We ran r2SCAN on intermetallic NiPtCo6 (P4/nmm) and found that its atomic volume is 11.5 Å3/atom.

When Nb3Sb (Pm-3n) (-2% uniaxial strain along [001]) is calculated with PBEsol, the atomic volume is 17.7 Å3/atom. In the lab, unstrained Nb3Sb (Pm-3n) shows a volume of 18.19 Å³/atom (diffraction).